Calculated properties

When ZnMoN2 in P63/mmc, No. 194 (-0.5% equibiaxial strain in (0001)) is calculated with DFT-r2SCAN, the lattice parameter along the a axis is 2.894 angstrom, the cell length c is 10.74 angstrom, the D_calc is 8.067 g/cm^3, the avg. NN distance r_NN is 2.129 angstrom, the d_min(Mo–first shell) is 2.114 angstrom and the longest Mo bond length in the first coordination shell is 2.114 angstrom.
When AlPS3Se in P1 (+1.6% biaxial strain in the (001) plane) is calculated with DFT-r2SCAN, the lattice parameter along the a axis is 5.731 angstrom, the lattice constant b is 5.838 angstrom, the cell length c is 5.899 angstrom, the D_calc is 2.668 g/cm^3, the avg. NN distance r_NN is 2.120 angstrom and the d_min(Al–first shell) is 2.277 angstrom.
When Cu2CdGeS3Se in Cm, No. 8 is calculated with DFT-HSE06, the lattice parameter along the a axis is 7.913 angstrom, the lattice constant b is 7.884 angstrom, the cell length c is 6.629 angstrom, the D_calc is 4.844 g/cm^3, the avg. NN distance r_NN is 2.316 angstrom and the angle between the a and c axes of the conventional cell is 126.1 °.
We ran DFT-r2SCAN on Ca2Cu2PAs in P-6m2 and found that its lattice parameter along the a axis is 4.087 angstrom, its cell length c is 7.918 angstrom, its D_calc is 4.540 g/cm^3 and its avg. NN distance r_NN is 2.593 angstrom.
We ran DFT-r2SCAN on ordered La2P0.5Sb0.5Bi in P2/m, No. 10 and found that its lattice parameter along the a axis is 7.947 angstrom, its lattice constant b is 4.575 angstrom, its cell length c is 7.964 angstrom, its D_calc is 6.844 g/cm^3, its avg. NN distance r_NN is 3.190 angstrom and its angle between the a and c axes of the conventional cell is 109.3 °.
We ran DFT-r2SCAN on Ba2AuP in Fm-3m, No. 225 (-0.75% equibiaxial strain in (111)) and found that its lattice parameter along the a axis is 7.861 angstrom, its D_calc is 6.874 g/cm^3, its avg. NN distance r_NN is 3.392 angstrom, its d_min(Ba–first shell) is 3.392 angstrom, its longest Ba bond length in the first coordination shell is 3.439 angstrom and its strain perpendicular to the (111) plane is 0.698 %.
Experiment gives unstrained Cu2ZnGeS4 (I-42m) a = 5.342 Å (reported as stannite, Cu/Zn disorder likely, X-ray diffraction). Experiment gives unstrained Cu2ZnGeS4 (stannite, I-42m) a density of 4.354 g/cm³ (300 K, X-ray). When stannite Cu2ZnGeS4 in I-42m, No. 121 (ε_[001] = +2.4%, uniaxial) is calculated with DFT-HSE06, the lattice parameter along the a axis is 5.263 angstrom, the cell length c is 10.99 angstrom, the D_calc is 4.291 g/cm^3, the avg. NN distance r_NN is 2.280 angstrom, the d_min(S–first shell) is 2.246 angstrom and the longest S bond length in the first coordination shell is 2.366 angstrom.
When B2Al4P5As in P3m1, No. 156 (+1.5% equibiaxial strain in (0001)) is calculated with DFT-HSE06, the lattice parameter along the a axis is 3.724 angstrom, the cell length c is 18.29 angstrom, the D_calc is 2.716 g/cm^3, the avg. NN distance r_NN is 2.209 angstrom, the d_min(P–first shell) is 1.969 angstrom and the longest P bond length in the first coordination shell is 2.371 angstrom.
We ran DFT-r2SCAN on Cs2MoO2S2 in C2/c and found that its lattice parameter along the a axis is 11.98 angstrom, its lattice constant b is 7.731 angstrom, its cell length c is 10.22 angstrom, its D_calc is 3.730 g/cm^3, its avg. NN distance r_NN is 2.260 angstrom and its angle between the a and c axes of the conventional cell is 120.5 °.
We ran DFT-HSE06 on Ca3MgO4 in Pmmm, No. 47 and found that its lattice parameter along the a axis is 3.289 angstrom, its lattice constant b is 4.709 angstrom, its cell length c is 6.619 angstrom, its D_calc is 3.378 g/cm^3 and its avg. NN distance r_NN is 2.288 angstrom.
Experimentally, Na2TiO3 (C2/c) has a = 13.021, b = 13.922, c = 9.526 Å (beta, monoclinic, powder XRD, on the paper's own axes). Experimentally, Na2TiO3 (phase not stated) has a density of 3.19 g/cm³. When Na2TiO3 in C2/c, No. 15 is calculated with DFT-r2SCAN, the lattice parameter along the a axis is 9.891 angstrom, the lattice constant b is 6.443 angstrom, the cell length c is 5.531 angstrom, the D_calc is 2.964 g/cm^3, the avg. NN distance r_NN is 1.989 angstrom and the angle between the a and c axes of the conventional cell is 115.6 °.
We ran DFT-r2SCAN on ordered Hf0.5Ti2.5MoGa2 in C2/m, No. 12 (+2.4% equibiaxial strain in (001)) and found that its lattice parameter along the a axis is 8.875 angstrom, its lattice constant b is 6.990 angstrom, its cell length c is 6.778 angstrom, its D_calc is 7.423 g/cm^3, its avg. NN distance r_NN is 2.719 angstrom and its d_min(Hf–first shell) is 2.733 angstrom.
When BeCd2SeTe2 in Imm2, No. 44 is calculated with DFT-PBEsol, the lattice parameter along the a axis is 4.199 angstrom, the lattice constant b is 4.256 angstrom, the cell length c is 18.59 angstrom, the D_calc is 5.676 g/cm^3, the avg. NN distance r_NN is 2.561 angstrom and the average distance from Be to its 4 nearest neighbors is 2.420 angstrom.
We ran DFT-r2SCAN on ordered Sc4ZrZn0.5Hg0.5 in I4/mmm, No. 139 and found that its lattice parameter along the a axis is 4.591 angstrom, its cell length c is 26.26 angstrom, its D_calc is 4.848 g/cm^3, its avg. NN distance r_NN is 3.079 angstrom, its d_min(Zn–first shell) is 2.960 angstrom and its longest Zn bond length in the first coordination shell is 3.246 angstrom.
We ran DFT-r2SCAN on PdAuNiSn2 in P3m1, No. 156 and found that its lattice parameter along the a axis is 4.390 angstrom, its cell length c is 5.494 angstrom, its D_calc is 10.85 g/cm^3 and its avg. NN distance r_NN is 2.654 angstrom.
We ran DFT-r2SCAN on Ba2Au3Ga in Pmm2, No. 25 and found that its lattice parameter along the a axis is 4.366 angstrom, its lattice constant b is 4.733 angstrom, its cell length c is 8.182 angstrom, its D_calc is 9.185 g/cm^3 and its avg. NN distance r_NN is 2.916 angstrom.
When Pt2CuAl in P4/mmm is calculated with DFT-r2SCAN, the lattice parameter along the a axis is 3.969 angstrom, the cell length c is 3.491 angstrom, the D_calc is 14.51 g/cm^3 and the avg. NN distance r_NN is 2.643 angstrom.
When BaHBrCl in Pm, No. 6 is calculated with DFT-r2SCAN, the lattice parameter along the a axis is 5.330 angstrom, the lattice constant b is 5.378 angstrom, the cell length c is 7.586 angstrom, the D_calc is 3.875 g/cm^3, the avg. NN distance r_NN is 2.513 angstrom and the angle between the a and c axes of the conventional cell is 90.77 °.
We ran DFT-r2SCAN on ordered Cd0.2Mg0.8O in I-4m2, No. 119 and found that its lattice parameter along the a axis is 3.286 angstrom, its cell length c is 23.45 angstrom, its D_calc is 3.798 g/cm^3, its avg. NN distance r_NN is 1.998 angstrom, its d_min(Mg–first shell) is 1.971 angstrom and its longest Mg bond length in the first coordination shell is 1.985 angstrom.
When ScBiO4 in P2/c, No. 13 is calculated with DFT-r2SCAN, the lattice parameter along the a axis is 4.904 angstrom, the lattice constant b is 5.804 angstrom, the cell length c is 5.323 angstrom, the D_calc is 6.972 g/cm^3, the avg. NN distance r_NN is 2.078 angstrom and the angle between the a and c axes of the conventional cell is 91.30 °.
When YRhC2 in Amm2, No. 38 is calculated with DFT-r2SCAN, the lattice parameter along the a axis is 3.519 angstrom, the lattice constant b is 4.666 angstrom, the cell length c is 6.496 angstrom, the D_calc is 6.719 g/cm^3 and the avg. NN distance r_NN is 1.865 angstrom.
When Mg3Y in Pm-3m, No. 221 is calculated with DFT-r2SCAN, the lattice parameter along the a axis is 4.667 angstrom, the D_calc is 2.644 g/cm^3 and the avg. NN distance r_NN is 3.300 angstrom.
When ordered BiSeBr0.5Cl0.5 in Pm, No. 6 is calculated with r2SCAN+D3(BJ), the lattice parameter along the a axis is 6.254 angstrom, the lattice constant b is 4.121 angstrom, the cell length c is 7.233 angstrom, the D_calc is 6.157 g/cm^3, the avg. NN distance r_NN is 2.881 angstrom and the average distance from Cl to its 3 nearest neighbors is 2.957 angstrom.
In experiments on unstrained Se (gray hexagonal, P3121), a = 4.366, c = 4.954 Å. In experiments on unstrained Se (hexagonal, P3121), the density is 4.819 g/cm³ (293 K). We ran r2SCAN+D3(BJ) on t-Se (ε_[0001] = +3%, uniaxial) and found that its lattice parameter along the a axis is 4.236 angstrom, its cell length c is 5.171 angstrom, its D_calc is 4.896 g/cm^3, its avg. NN distance r_NN is 2.398 angstrom, its d_min(Se–first shell) is 2.398 angstrom and its longest Se bond length in the first coordination shell is 2.398 angstrom.